Compound	Space group	Case	Theory	Remark	Result	observed
ferroelectric sodium nitrite	-	under uniaxial strain of +1.6% in the [001] direction	GGA-PBEsol	-	lattice constant a 3.533 Å; b-axis length 5.407 Å; unit-cell edge length c 5.610 Å; crystallographic density D$_{x}$ 2.138 g/cm^3; mean nearest-neighbour distance 1.565 Å; minimum distance from O to its nearest neighbors 1.267 Å	NaNO2 (Imm2): a = 3.665, b = 5.358, c = 5.67 Å (diffraction, on the paper's own axes); unstrained NaNO2 (rhombic, Imm2): density 2.2 g/cm³
monoclinic PdNiGeSi	Pm, no. 6	-	GGA-PBE	-	DOS within ~0.2 eV of E$_{F}$ 0.258 states/eV per atom	-
rhombohedral Ga$_{7}$Sb$_{2}$As$_{5}$	R3m, no. 160	-	GFN1-xTB (tight binding)	-	volume per atom 25.5 A^3/atom	-
zinc-blende boron phosphide	F$\bar{4}$3m, no. 216	-	r²SCAN	-	crystallographic density D$_{x}$ 2.982 g/cm^3; mean nearest-neighbour distance 1.962 Å; lattice constant a 4.532 Å; average distance from the B site to its 4 nearest neighbors 1.962 Å	density 2.97 g/cm³ (cubic, theoretical density), a = 4.538 Å
monoclinic Ga$_{3}$AlSb$_{4}$	Cc, no. 9	-	GGA-PBEsol	-	volume per atom 28.7 A^3/atom	-
HfZr3O8	Pmm2	+1% biaxial strain in the (010) plane	GGA-PBEsol	-	E$_{strained}$ − E$_{unstrained}$ 2.287 meV/atom; ⟨σ$_{∥}$⟩ (tension positive) 2.981 GPa	-
fcc palladium	-	-	r²SCAN	-	elastic stiffness coefficient c$_{44}$ 64.05 GPa; ν$_{H}$ 0.395; polycrystalline P-wave velocity 4.521 km/s; transverse elastic wave velocity in the polycrystal 1.885 km/s; θ$_{D}$ from the mean sound velocity 257.0 K	C44 71.7 GPa (single crystal, 300 K, adiabatic), Poisson's ratio 0.393 (polycrystal, 291 K, pure, cast), longitudinal speed of sound 4.68 km/s (polycrystal), transverse speed of sound 1900 m/s (fcc), Debye temperature 275 K
tetragonal MoSiAs	P4/nmm, no. 129	-	r²SCAN	-	softest optical mode frequency at q = 0 (negative if unstable) 125.1 cm-1	-
tetragonal Pb$_{2}$SnNbO$_{6}$	P4/mmm, no. 123	-	LDA	-	volume per atom 13.2 A^3/atom	-
tetragonal InAuSb$_{2}$	P$\bar{4}$m2, no. 115	-	GGA-PBEsol	without LO-TO splitting	ω$_{max}$(Γ) 165 cm-1	-
cuprous bromide-V	-	4 GPa	HSE06	-	calculated minimum vertical band gap 1.860 eV	CuBr (F-43m) at ambient pressure: band gap 3.07 eV
trigonal Ta$_{2}$CN	P3m1, no. 156	(0001) biaxial strain, ε$_{∥}$ = -3%, ε$_{⊥}$ = 0	r²SCAN	-	DOS within ~0.2 eV of E$_{F}$ 0.503 states/eV per atom; average v$_{F}$ 3.985 10⁵ m/s; E$_{strained}$ − E$_{unstrained}$ 38.96 meV/atom; ⟨σ$_{∥}$⟩ (tension positive) -16.24 GPa	-
WC-type niobium mononitride	P$\bar{6}$m2, no. 187	-3% (0001) biaxial strain	GGA-PBE	-	volume per atom 10.4 A^3/atom	unstrained NbN (P-6m2): volume 10.44 Å³/atom (diffraction)
rhombohedral NbSTe	R3m, no. 160	-	PBE+D3(BJ)	-	volume per atom 21.7 A^3/atom	-
Al5InN6	C2/m	-	PET-OMat-S (machine-learned potential)	-	ΔH$_{f}$ -0.92 eV atom⁻¹	-
Ba2MnVSb4	I-4m2	+1.5% biaxial strain in the (001) plane	GGA-PBEsol	not the ground state	DOS within ~0.2 eV of E$_{F}$ 0.682 states/eV per atom; spin polarization P close to the Fermi level -14.44 %; maximum site-projected spin moment 3.188 μB; E$_{strained}$ − E$_{unstrained}$ 2.471 meV/atom; ⟨σ$_{∥}$⟩ (tension positive) 0.857 GPa	-